Computed values

cubic lanthanum hexaboride (LaB6) (Pm-3m), point defect N_B, 1 in 24; WC; DOS near EF (about ±0.4 eV): 0.164 states/eV per atom
PtCoO2 (R-3m), neutral Pt-on-Co antisite, 28-atom cell; DFT-PBE (remark: doubtful); DOS near EF (about ±0.4 eV): 0.309 states/eV per atom
HfTa3C4 (Pm-3m), N substituting for C (next to 6 Ta), 1 in 16; DFT-r2SCAN; DOS near EF (about ±0.4 eV): 0.291 states/eV per atom
TaSiC2 (P3m1), neutral Si vacancy (site 3 of 3), 36-atom cell; DFT-PBEsol; DOS near EF (about ±0.4 eV): 0.338 states/eV per atom
trigonal NbFeB (P31m); DFT-PBEsol; DOS near EF (about ±0.4 eV): 0.623 states/eV per atom; spin polarization around the Fermi energy: 1.53 %; largest on-site spin moment: 0.055 μB
MgCuAl2 (Cmcm), Co substituting for Cu, 1 in 8; DFT-r2SCAN; DOS near EF (about ±0.4 eV): 0.297 states/eV per atom
trigonal CoAgCu2 (P3m1), point defect Fe_Co, 25% Fe; r²SCAN+rVV10; DOS near EF (about ±0.4 eV): 0.467 states/eV per atom; spin polarization around the Fermi energy: -44.16 %; M_tot per cell: 8.967 μB; largest on-site spin moment: 3.177 μB
rhombohedral LiPtF6 (R-3); revTPSS (remark: doubtful); DOS near EF (about ±0.4 eV): 0.608 states/eV per atom
monoclinic In2B4N3P3 (Cm); PBE+D4; DOS near EF (about ±0.4 eV): 0.172 states/eV per atom
Ca2CuO2Br2, neutral point defect V_Br in a sheet, 28-atom cell; DFT-PBE (remark: doubtful); DOS near EF (about ±0.4 eV): 0.087 states/eV per atom
rhombohedral ZnAl (R-3m); WC; DOS near EF (about ±0.4 eV): 0.323 states/eV per atom
Pt10In2AsP (Pmmm), Ga substituting for Pt (site 5 of 5), 10% Ga; TPSS; DOS near EF (about ±0.4 eV): 0.345 states/eV per atom
Hf2Te3S3, point defect Se_S (next to 2 Hf and 2 Te) in a sheet, 16.7% Se; DFT-r2SCAN (remark: doubtful: this method may have relaxed the cell to another structure than the given one); DOS near EF (about ±0.4 eV): 0.157 states/eV per atom
MnS2 (Fd-3m), Cr substituting for Mn, 12.5% Cr; DFT-PBE; DOS near EF (about ±0.4 eV): 0.393 states/eV per atom; M_tot per cell: 22.32 μB; largest on-site spin moment: 2.914 μB
rhombohedral Nb2CN (R-3m), neutral point defect V_Nb, 28-atom cell; DFT-PBE; DOS near EF (about ±0.4 eV): 0.335 states/eV per atom
orthorhombic NiZnAs2Te2 (Pmn21); DFT-PBEsol; DOS near EF (about ±0.4 eV): 0.262 states/eV per atom; G_Hill: 17.97 GPa; VRH-averaged elastic modulus E: 48.51 GPa; Poisson's ratio (Voigt–Reuss–Hill average): 0.350; longitudinal wave speed cL in a polycrystal: 3.602 km/s; transverse sound velocity vt of the polycrystalline aggregate: 1.732 km/s
trigonal Ti4AlCN2 (P3m1); DFT-PBEsol; DOS near EF (about ±0.4 eV): 0.349 states/eV per atom
monoclinic PtPdTe2Se2 (Pm); DFT-r2SCAN; DOS near EF (about ±0.4 eV): 0.359 states/eV per atom
fluorite-type nickel disilicide, neutral point defect V_Ni, 24-atom cell; DFT (LDA); DOS near EF (about ±0.4 eV): 0.302 states/eV per atom
trigonal SnSiGe2 (P3m1); DFT-PBEsol; DOS near EF (about ±0.4 eV): 0.119 states/eV per atom; ω_max(Γ) of the simulation cell: 376.9 cm⁻¹; formation energy referenced to the P3m1 phases of SnSi3 and SnGe3: 6.737 meV per atom
face-centered cubic ruthenium; DFT-PBEsol; DOS near EF (about ±0.4 eV): 1.073 states/eV per atom; G_Hill: 198.3 GPa; VRH-averaged elastic modulus E: 498.7 GPa; stiffness matrix element C11: 519.4 GPa; stiffness matrix element C12: 254.8 GPa; stiffness matrix element C44: 260.1 GPa; vs experiment: Ru (P63/mmc): shear modulus = 190.9 GPa (single crystal, 295 K), Young's modulus = 430 GPa
trigonal In2GaP2Bi (P3m1), point defect Se_P (next to 1 Ga and 3 In), under -1% of biaxial strain in the (0001) plane (on the ordered crystal's own axes), 12.5% Se; DFT-PBEsol; DOS near EF (about ±0.4 eV): 0.190 states/eV per atom
orthorhombic Co3Pd (Pmm2), point defect In_Pd, 1 in 8; DFT (LDA); DOS near EF (about ±0.4 eV): 0.976 states/eV per atom; spin polarization around the Fermi energy: -55.85 %; M_tot per cell: 40.89 μB; largest on-site spin moment: 1.718 μB
trigonal SnSi2Ge3 (P3m1), point defect Ga_Si (site 2 of 2), 1 in 8; DFT-PBE; DOS near EF (about ±0.4 eV): 0.118 states/eV per atom